First-principles data

| Formula | Symmetry | Case | Functional | Remark | Result | lab value |
|---|---|---|---|---|---|---|
| Ti2SiGe3 | Pm | - | PET-OMat-S (machine-learned potential) | - | bulk modulus K 105 GPa | - |
| Fr2AgInCl6 | Fm-3m | neutral Cl vacancy, 40-atom cell | hybrid DFT (HSE06) | doubtful | total spin magnetic moment of the cell 1 μ_B | - |
| Y5Bi4Te | I4/m | - | DFT (PBEsol) | without LO-TO splitting | ω_max(Γ) 158 1/cm | - |
| ThTlTe2Br | P21/m | (010) slab, d_slab = 8.9 Å | DFT (r2SCAN) | - | ionization potential (IP) 5.51 eV | - |
| Ga4P3As | Cmc21 | neutral arsenic vacancy (V_As), cell size N_atoms = 32 | hybrid DFT (HSE06) | doubtful: the moment doesn't fit the electron count, so bands are partly filled on this k-mesh | calculated widest band gap in the vicinity of the Fermi level 0.758 eV; calculated highest occupied to lowest unoccupied eigenvalue gap 0.000 eV; total spin magnetic moment of the cell 0.503 μ_B; maximum site-projected spin moment 0.089 μ_B | GaP0.75As0.25 (alloy, F-43m): band gap = 2.12 eV (300 K, indirect, single-crystal epitaxial film, optical measurement) |
| Fe3Ge | Pm-3m | Mo substituting for Ge, 1 in 8 | DFT (PBEsol) | doubtful | electronic density of states near the Fermi level (within about 0.4 eV) 0.949 states/eV per atom; spin polarization near the Fermi level -44.87 %; total spin magnetic moment of the cell 47.26 μ_B; maximum site-projected spin moment 2.158 μ_B | - |
| Hf2Zr2S5Se3 | Pm | neutral selenium vacancy (V_Se) (site 3 of 3), cell size N_atoms = 24 | TASK | - | total spin magnetic moment of the cell 1.925 μ_B; maximum site-projected spin moment 0.397 μ_B | - |
| SrCO3 | Ama2 | (110) slab, d_slab = 5.4 Å | DFT-LDA | - | EA 1.84 eV | - |
| ZrNiCuAl | P-3m1 | cadmium incorporated on the aluminum sublattice (Cd_Al) (next to 6 Ni), on 1 of 8 sublattice sites | PET-OMAD-S (machine-learned potential) | - | substitutional energy 1.41 eV | - |
| LaCo2Pt2Si | Cmmm | - | PBEsol+DMFT | - | largest persistent d-electron local moment in the paramagnet 0.575 μ_B; maximum equal-time d-shell moment 1.488 μ_B; quasiparticle mass enhancement factor m*/mb 1.905 | - |
| α-FeSi2 | - | (101) slab, d_slab = 9.5 Å | DFT (r2SCAN) | - | vacuum work function 4.59 eV | FeSi2 (Cmce): work function = 4.7 eV (film, ultraviolet photoelectron spectroscopy) |
| Ni4Cu4Zn | I4/mmm | (001) slab, d_slab = 5.3 Å | vdW-DF3-opt1 | doubtful: it includes the strain energy of another functional's geometry | surface formation energy 2.23 J/m^2 | - |